First-principles data

1. Cu3Au-type MnPt3: DFT (PBE) density of states within about 0.2 eV of the Fermi level 0.802 states/eV per atom, spin polarisation near the Fermi level 22.35 %, elastic constant C12 174.0 GPa, elastic constant C44 111.1 GPa, largest spin moment on one atom 3.773 μB; vs experimental value: ordered moment = 3.6 μB (Cu3Au type, for Mn, 77 K, neutron diffraction and magnetization)
2. Mo6IrAu (Pm-3), +2% biaxial strain in the (110) plane: rev-vdW-DF2 density of states within about 0.2 eV of the Fermi level 1.056 states/eV per atom
3. thulium (Tm) (P6_3/mmc, No. 194): WC density of states within about 0.2 eV of the Fermi level 11.75 states/eV per atom, mean Fermi velocity 0.315 10⁵ m/s, spin polarisation near the Fermi level -90.44 %, largest spin moment on one atom 1.165 μB; vs experimental value: ordered moment = 7 μB (hexagonal, for Tm, neutron diffraction)
4. RuCoNiSi6 (Imm2): DFT (PBEsol) density of states within about 0.2 eV of the Fermi level 0.356 states/eV per atom
5. LaRu3Si2 (P6/mmm, No. 191): DFT (PBE) density of states within about 0.2 eV of the Fermi level 0.873 states/eV per atom
6. Ag2CuSn (Pm): revPBE+D3(BJ) density of states within about 0.2 eV of the Fermi level 0.284 states/eV per atom
7. La2FeAlO6 (R-3), -3% biaxial strain in the (0001) plane: vdW-DF-cx density of states within about 0.2 eV of the Fermi level 0.445 states/eV per atom, spin polarisation near the Fermi level -100 %, largest spin moment on one atom 0.844 μB
8. YFe2CoH6 (Amm2, No. 38): DFT (PBEsol) density of states within about 0.2 eV of the Fermi level 0.618 states/eV per atom, spin polarisation near the Fermi level -43.38 %, largest spin moment on one atom 2.080 μB
9. Ru3Ir (Pmm2), -0.75% biaxial strain in the (010) plane: WC density of states within about 0.2 eV of the Fermi level 0.814 states/eV per atom, mean Fermi velocity 5.812 10⁵ m/s
10. hexagonal PtPb: WC density of states within about 0.2 eV of the Fermi level 0.488 states/eV per atom, mean Fermi velocity 7.929 10⁵ m/s
11. TiPtSe2Te2 (P-3m1, No. 164): DFT (LDA) density of states within about 0.2 eV of the Fermi level 0.670 states/eV per atom, spin polarisation near the Fermi level 17.93 %, largest spin moment on one atom 0.121 μB
12. Ba2CdGeO5 (Pmm2, No. 25): DFT (PBE) density of states within about 0.2 eV of the Fermi level 0.156 states/eV per atom
13. La2NiSiS6 (P4/mmm, No. 123), pressurized to 5 GPa: DFT (PBE) density of states within about 0.2 eV of the Fermi level 0.284 states/eV per atom
14. ZrCrN2 (P-6m2, No. 187): DFT (PBEsol) (remark: doubtful) density of states within about 0.2 eV of the Fermi level 0.456 states/eV per atom
15. Ti3SnS8, freestanding sheet: optB86b-vdW (remark: doubtful) density of states within about 0.2 eV of the Fermi level 0.076 states/eV per atom
16. Ti3Al5 (Pmmm, No. 47): rSCAN density of states within about 0.2 eV of the Fermi level 0.532 states/eV per atom
17. tetragonal PbVO3: DFT (PBE) density of states within about 0.2 eV of the Fermi level 0.268 states/eV per atom, spin polarisation near the Fermi level 100 %, largest spin moment on one atom 0.948 μB
18. Pt3NiSi4 (Pm), +2% biaxial strain in the (010) plane: AM05 density of states within about 0.2 eV of the Fermi level 0.302 states/eV per atom
19. Sr2HfRuO6 (I4/m, No. 87), (001) biaxial strain, ε = +1%: DFT (r2SCAN) density of states within about 0.2 eV of the Fermi level 0.269 states/eV per atom, spin polarisation near the Fermi level -100 %, largest spin moment on one atom 1.480 μB
20. CuSe (P63mc): DFT (LDA) density of states within about 0.2 eV of the Fermi level 0.721 states/eV per atom, mean Fermi velocity 4.970 10⁵ m/s
21. AuCu3Sn4 (C2/m, No. 12), strained +4.5% in shear between [010] and [100]: DFT (LDA) density of states within about 0.2 eV of the Fermi level 0.317 states/eV per atom
22. Ta3Si5 (P4/mmm, No. 123), constrained to the Ta3Ge5 lattice: DFT (PBE) density of states within about 0.2 eV of the Fermi level 0.791 states/eV per atom
23. TaCoCr (P3m1, No. 156): SCAN density of states within about 0.2 eV of the Fermi level 0.771 states/eV per atom, mean Fermi velocity 2.648 10⁵ m/s, spin polarisation near the Fermi level -11.16 %, largest spin moment on one atom 2.447 μB
24. B2 nickel monoaluminide (Pm-3m, No. 221): DFT (r2SCAN) density of states within about 0.2 eV of the Fermi level 0.400 states/eV per atom, mean Fermi velocity 7.555 10⁵ m/s, shear modulus (Hill average) 84.19 GPa, Young's modulus (Hill average) 219.2 GPa, elastic constant C11 239.4 GPa, elastic constant C12 157.1 GPa; vs experimental value: shear modulus = 71.5 GPa (polycrystal, 295 K), Young's modulus = 190 GPa, C11 = 199 GPa, C12 = 143.2 GPa (B2)